Simulation summary

NiAs-type magnesium selenide was studied in OFR2, where its average volume per atom equals 20 A^3/atom. the Zr-Cu-Au-Al compound Zr₆CuAuAl₄ [I4/mmm, no. 139] was studied in r2SCAN, where its average volume per atom equals 19 A^3/atom. the Sc-Au-Al compound Sc₂AuAl [P4/mmm, no. 123] was studied in HSE06, where its lowest zone-center optical phonon frequency (negative if imaginary) equals 100.3 cm⁻¹. Within HSE06+D3, HfS2Br2 [C2/m] is found to have an a of 6.694 Å, a unit-cell parameter b of 11.95 Å, a cell length c of 7.124 Å, a mass per unit volume of 5.013 g/cm³, an average nearest-neighbor distance ⟨d_NN⟩ of 2.404 Å and a ∠(a, c) of the conventional cell of 110.7 degrees. Within SCAN, titanium tin platinum sulfide (TiSnPtS₆) [P3m1, no. 156] (remark: doubtful: it includes the strain energy of another functional's geometry) is found to have an enthalpy of formation of -0.8 eV/atom. Within rSCAN, the Pd-In compound Pd₂In₃ [P-3m1, no. 164] is found to have a mean density of states in a window of roughly ±0.2 eV centred on E_F of 0.275 states/eV per atom. the Ca-Ir-Zn-Pb compound Ca₂Ir₄ZnPb₃ [P-4m2, no. 115] was studied in r2SCAN, where its enthalpy of formation equals -0.1 eV/atom. Within r2SCAN, sodium hexafluoroaluminate [I4/mmm, no. 139] (remark: doubtful) is found to have a directionally averaged hole effective mass (harmonic mean) of 5.281 m_e. Within WC, cesium magnesium arsenide (Cs₄MgAs₂) [R-3m, no. 166] is found to have a calculated bandgap of 0.4 eV. Within MACE-MPA-0 (machine-learned potential), zinc molybdenum oxide (Zn₂MoO₄) [C2/c, no. 15] is found to have an average volume per atom of 15 A^3/atom. AuNCO [R-3, no. 148] (using the AgNCO cell parameters) was studied in r2SCAN+D3(BJ), where its calculated minimum direct band gap equals 1.978 eV. Within PBEsol+DMFT, Co9B2Ge4 [I-42m] (+4.5% uniaxial strain along [001], other dimensions held) is found to have a calculated bandgap of 0.0 eV. SmSF [P4/nmm, no. 129] (at 8 GPa) was studied in HSE06, where its magnetic moment equals 1.7 Bohr magnetons per atom. B₂AsBi [R3m, no. 160] (using the B₂AsSb cell parameters) was studied in PET-MAD-S 1.6 (machine-learned potential), where its elastic stiffness constant C44 equals 81.00 GPa, its ν_VRH equals 0.233, its longitudinal sound speed in the polycrystalline material equals 5.755 km s⁻¹, its speed of sound (shear waves, polycrystal) equals 3.393 km s⁻¹ and its Debye temperature from elastic constants equals 445.3 K. Within HSE06, beryllium cadmium sulfide (BeCd₃S₄) [I-42m, no. 121] ([110] axis strained uniaxially by +2%) is found to have a calculated minimum direct band gap of 2.666 eV, a directionally averaged hole effective mass (harmonic mean) of 0.461 m_e, an elastic strain energy of 1.828 meV/atom and a uniaxial stress σ (positive in tension) of 1.412 GPa. In the lab, C14H10 (P21) at ambient pressure shows a highest zone-centre phonon of 3088 cm⁻¹ (295 K, Raman scattering). C₁₄H₁₀ [P2₁, no. 4] (at 6 GPa) was studied in HSE06+D3(BJ) (remark: doubtful: the cell isn't fully relaxed; without LO-TO splitting), where its highest Γ-point phonon frequency equals 3305 cm⁻¹. calcium copper oxide (CaCuO₂) [Cmmm, no. 65] (-1.5% biaxial strain parallel to (010)) was studied in r2SCAN, where its largest O–ligand distance in the first coordination shell equals 1.942 Å and its lattice strain perpendicular to the (010) planes equals 0.538 %. Within SG4, La2Pt [Pnma] is found to have a mean density of states in a window of roughly ±0.4 eV centred on E_F of 1.021 states/eV per atom. Mn₂Cl₂BrI [Cm, no. 8] (uud spin arrangement) was studied in r2SCAN+rVV10, where its maximum local spin moment equals 4.527 Bohr magnetons and its ΔE vs. the calculation with initially parallel spins equals -1.615 meV per Mn atom. SrAs₂Se₃S [P1, no. 1] (ordered P1 structure with 54% unlike-atom pairs) was studied in LDA, where its calculated bandgap equals 0.9 eV. Within GAM, CrFe2ZnN [P4/mmm] is found to have a mean density of states in a window of roughly ±0.2 eV centred on E_F of 0.925 states/eV per atom, a spin polarization P close to the Fermi level of -18.67 % and a maximum local spin moment of 2.845 Bohr magnetons. zirconium ruthenium cobalt germanide (ZrRuCoGe) [P4/nmm, no. 129] was studied in r2SCAN, where its mean density of states in a window of roughly ±0.4 eV centred on E_F equals 0.510 states/eV per atom and its energy per atom referenced to the F-43m atomic arrangement equals 10.06 meV/atom. Within HSE06, Cd₄Hg₂S₃Se₃ [P3m1, no. 156] (at 3 GPa) is found to have a calculated minimum direct band gap of 1.062 eV. FrAg3S2 [P-3m1] was studied in vdW-DF2 (remark: doubtful: it relaxed to a cell whose proportions differ from the given one's by over 8%), where its average volume per atom equals 35 A^3/atom.